Simulation summary

Compound	Space group	System	measured	Theory	Remark	Computed band gap [eV]
Pb3Se4Sn	C2/m	-	-	HISS+SOC	doubtful: the gap is so narrow that the bands may be crossed or inverted	0.13
Heusler Ag2InY	-	(1 1 0) slab, 9.7 Å thick layer	-	DFT-LDA	-	0.00
Cu2Ni2Ru	R-3m	(11-20) slab, 8.9 Å thick layer	-	optB86b-vdW	-	0.00
MoNiP2Sr	I-4m2	(1 0 0) slab, 7.8 Å thick layer	-	r2SCAN meta-GGA	-	0.00
Se2Te	C2/m	isolated sheet, 1L nanosheet	-	HSE06+D3	-	2.06
CaLa2Cu2O6	I4/mmm	(101) surface, 7.4 Å film	-	HSE06 hybrid DFT	-	0.00
ordered Ta1.5Nb0.5CoSi2	C2	-	-	r2SCAN meta-GGA	-	0.00
AgInZr2	P4/mmm	(1 1 0) slab, 8.8 Å thick layer	-	vdW-DF-C09	-	0.00
ThCr2Si2-type Co2RbSe2	-	(1 0 0) slab, 7.6 Å thick layer	-	HSE06 hybrid DFT	-	0.00
YBiO3	R-3	(0001) surface, 14.8 Å film	YBiO3 (defective fluorite-type cubic, Fm-3m): smallest direct gap 3.6 eV (film, spectroscopic ellipsometry and optical transmission)	DFT (PBEsol)	-	2.30
Ti8In	I4/mmm	(001) surface, 7.8 Å film	-	HSE06 hybrid DFT	-	0.00
CoNbRu	-	film with its surfaces parallel to the (11-20) planes, approx. thickness 8 Å, Cu instead of the outermost Co	-	r2SCAN meta-GGA	-	0.00
MgF2	Pbcn	(010) surface, 8.3 Å film	bulk MgF2 (P42/mnm): band gap 12.2 eV	GW (G0W0@PBEsol)	doubtful	11.26
Cl4LiTl	C2/m	isolated sheet, thickness of 2 layers	-	rVV10	-	1.89
YZnGa3	I4mm	(100) surface, 6.2 Å film	-	HSE06 hybrid DFT	-	0.00
La3RhPt2Sn3	P-62m	(10-10) surface, 6.6 Å film	-	HSE06 hybrid DFT	-	0.00
chalcopyrite silver indium selenide	-	-	band gap 1.18 eV	HSE06 hybrid DFT	-	0.98
AuY2	Pnma	(0 1 0) slab, 14.7 Å thick layer	-	HISS	-	0.00
CaGa6Ni2Pd2	Amm2	-	-	HISS	-	0.00
Ag2SrTe2	P-3m1	-	-	HISS	-	2.11
AgHf2Pd3	P4mm	(1 1 0) slab, 9.7 Å thick layer	-	HSE06 hybrid DFT	-	0.00
CrRh3	Pm-3m	-	-	HSE06 hybrid DFT	doubtful	0.00
Al2Hg2MgSr	C2/m	-	-	r2SCAN meta-GGA	-	0.00
As4CuPdSr2	-	film with its surfaces parallel to the (110) planes, ca. 8 Å thick, in the ordered crystal's own setting, outermost Pd sites occupied by Pt	-	HSE06 hybrid DFT	-	0.00
Bi2HgSn2	P-1	(1 0 0) slab, 13.2 Å thick layer	-	DFT-LDA	-	0.00
Ge2LaNi	Cmcm	-	-	r²SCAN+rVV10	-	0.00
ordered Mg0.2Cd0.6Hg0.2Se0.2Te0.8	P1	-	-	r2SCAN meta-GGA	-	1.12
TiVAl2	-	(100) film, about 8 Å thick ({110} on the underlying tetragonal axes), with Ga for the outermost Al	-	HSE06 hybrid DFT	-	0.00
ordered Mg0.5Hg0.5Se	I-42d	-	-	HSE06 hybrid DFT	-	1.64
Al8In	I4/mmm	(0 0 1) slab, 6.0 Å thick layer	-	DFT (PBEsol)	-	0.00
HfTaV2S8	P2/m	sheet, 2 layers	-	PBEsol+DMFT	-	0.00
FeCuO	P4/nmm	sheet, 2 layers	-	rVV10+SOC	not the ground state	0.00